Simulation summary

Calculations on beta-Si3N4 (P63/m, hexagonal) (initial symmetry P63/m) with MACE-MPA-0 (machine-learned potential) yield an average volume per atom of 11 Å3/atom. In the lab, Si3N4 (P63/m) shows a volume of 10.39 Å³/atom (150 K, diffraction).
Calculations on CsH2SbO4 (P21, monoclinic) with PBE+D3 yield an average electron effective mass of 0.63 m0.
With PBE, we obtain for cubic perovskite CoSrO3 (non-spin-polarized) an average volume per atom of 11 Å3/atom. Experimentally, CoSrO3 (Pm-3m) has a volume of 11.23 Å³/atom (diffraction).
Calculations on NiFe5 (P-3m1, trigonal) with PBE yield a unit-cell edge length a of 2.530 Å, a cell parameter along the c axis of 12.73 Å, a volumetric mass density of 7.953 g/cm^3 and an average nearest-neighbour interatomic distance of 2.525 Å.